Formula; Space group; Case; Theory; Remark; Result; experiment
zinc-blende AlAs; -; -; r2SCAN+D4; -; cell volume per atom 22.7 A^3/atom; volume = 22.67 Å³/atom (diffraction)
monoclinic Zn2BN2Cl; C2/c, no. 15; -; PET-MAD-S 1.6 (machine-learned potential); -; lowest zone-center optical phonon frequency (negative if imaginary) 73.81 cm-1; -
ZrPd3B; Pm-3m; -; GAM; -; lowest zone-center optical phonon frequency (negative if imaginary) 40.80 cm-1; -
tetragonal Ir3Si; P4/mmm, no. 123; -; r²SCAN; -; "electronic density of states near the Fermi level (within about 0.2 eV) 1.153 states/eV per atom; avg. Fermi velocity vF 3.532 10⁵ m/s; free-carrier plasma energy averaged over all directions 6.475 eV; in-plane Drude plasma frequency 6.735 eV; unscreened plasma frequency along c 5.920 eV; orientation-averaged ρλ product 5.610 10⁻¹⁶ Ω m²"; -
orthorhombic CsIn2; Imma, no. 74; -; r²SCAN; -; calculated band gap 0.00 eV; -
tetragonal Mg2CuGaSe4; I-42m, no. 121; uniaxial strain ε = +1.6% along [110]; GGA-PBEsol; without LO-TO splitting; top zone-centre optical mode 297 cm-1; -
rhombohedral Li2InBiCl6; R-3, no. 148; -; r²SCAN; -; heat of formation -1.48 eV/atom; -
Zr4Fe2Pd2Bi3Sb; C2; on the lattice of Zr4Fe2Ni2Bi3Sb; M05-2X; -; calculated band gap 3.15 eV; -
tetragonal LiIn2SbTe2; I-4m2, no. 119; +1.5% (110) biaxial strain; GGA-PBEsol; -; lowest zone-center optical phonon frequency (negative if imaginary) 35.69 cm-1; -
CdGaSbTe; R3m; -; B3PW91; -; calculated band gap 0.87 eV; -
CuSiO3; Pmma; -; TM; "not the ground state; doubtful: it includes the strain energy of another functional's geometry"; heat of formation -1.88 eV/atom; -
monoclinic BaTe3; C2/m, no. 12; -; LDA; doubtful: the cell is unstable against strain in DFT; bulk modulus B 29 GPa; -
rhombohedral GaAuBi2; R3m, no. 160; -; HSE; -; cell volume per atom 32.2 A^3/atom; -
trigonal In3BP3Sb; P3m1, no. 156; -; PET-OMAD-S (machine-learned potential); -; bulk modulus B 61 GPa; -
orthorhombic ordered InP0.2As0.6Sb0.2; Imm2, no. 44; -; PET-MAD-S 1.6+D3(BJ) (machine-learned potential); -; "GH 24.21 GPa; Hill-averaged Young's modulus 63.53 GPa; Poisson's ratio νH in the Hill approximation 0.312; theoretical Vickers hardness (Hv, empirical model) 3.656 GPa; longitudinal wave speed cL in a polycrystal 4.005 km/s; transverse sound velocity vt of the polycrystalline aggregate 2.095 km/s"; -
tetragonal LaScSe2; P4/mmm, no. 123; -; LDA; -; heat of formation -1.74 eV/atom; -
tetragonal BaMgIn3; I-4m2, no. 119; +0.5% (001) biaxial strain; r²SCAN; without LO-TO splitting; top zone-centre optical mode 190 cm-1; -
SrGe2Te3; P-3m1; -; PET-OMat-S (machine-learned potential); -; heat of formation -0.57 eV/atom; -
wurtzite AlSb; P63mc; -1.5% biaxial strain in the (0001) plane; PET-MAD-S 1.6 (machine-learned potential); -; "lattice thermal conductivity at 300 K, averaged over x, y and z 41.72 W/m·K; in-plane (⊥ c) lattice thermal conductivity at 300 K 40.47 W/m·K; c-axis phonon thermal conductivity κph at T = 300 K 44.21 W/m·K; average κL at 300 K (isotopically pure) 42.80 W/m·K"; "AlSb (F-43m): thermal conductivity = 60 W/(m K) (298 K, undoped); unstrained AlSb (F-43m): thermal conductivity = 0.57 W/(cm K) (300 K, lattice part); unstrained AlSb (zincblende, F-43m): thermal conductivity = 0.56 W/(cm K) (300 K)"
orthorhombic CsPbBr3; Pnma, no. 62; uniaxial strain ε = -1.2% along [100]; r2SCANh+SOC; -; calculated band gap 3.27 eV; -
RaBi2O6; P-31m; -; r²SCAN; -; CBM effective mass 0.41 m0; -
cubic Ta3As; Pm-3n, no. 223; -; HSE; -; bulk modulus B 204 GPa; -
monoclinic K2CdThTe2S2; P2/m, no. 10; -; GGA-PBEsol; -; heat of formation -1.19 eV/atom; -
monoclinic AlBiO2; C2/m, no. 12; -; HSE; -; cell volume per atom 13.6 A^3/atom; -
tetragonal CaPbF4; P4/mmm, no. 123; -; GGA-PBEsol; -; "transverse sound velocity vt of the polycrystalline aggregate 2.294 km/s; elastic Debye temperature θD 309.5 K"; -
trigonal RbLaS2; P-3m1, no. 164; -; GGA-PBEsol; without LO-TO splitting; top zone-centre optical mode 240 cm-1; -
Ti2MoZr6N3; C2/m; -1% uniaxial strain along [010]; GGA-PBEsol; -; cell volume per atom 16.3 A^3/atom; -
Na2RaSnSe4; I-42m; -; GGA-PBEsol; -; "elastic constant C44 10.53 GPa; max. Γ phonon freq. (computed cell) 228.8 cm-1; Poisson's ratio νH in the Hill approximation 0.369; longitudinal wave speed cL in a polycrystal 2.797 km/s; transverse sound velocity vt of the polycrystalline aggregate 1.273 km/s; elastic Debye temperature θD 137.3 K"; -
rhombohedral ordered Mg0.25Cd0.75S0.5Se0.5; R3m, no. 160; +1% (0001) biaxial strain; PET-OMat-S (machine-learned potential); -; "strain energy per atom 1.609 meV atom⁻¹; average in-plane stress (tensile positive) 1.174 GPa"; -
rhombohedral ordered Zr0.75Ti0.25S2; R-3m, no. 166; -; CAM-B3LYP; -; calculated band gap 3.40 eV; -
monoclinic ScAsSe3; P21/m, no. 11; -; GGA-PBEsol; -; "transverse sound velocity vt of the polycrystalline aggregate 2.059 km/s; elastic Debye temperature θD 237.1 K"; -
orthorhombic MoGeSi; F222, no. 22; -; TM; -; heat of formation -0.40 eV/atom; -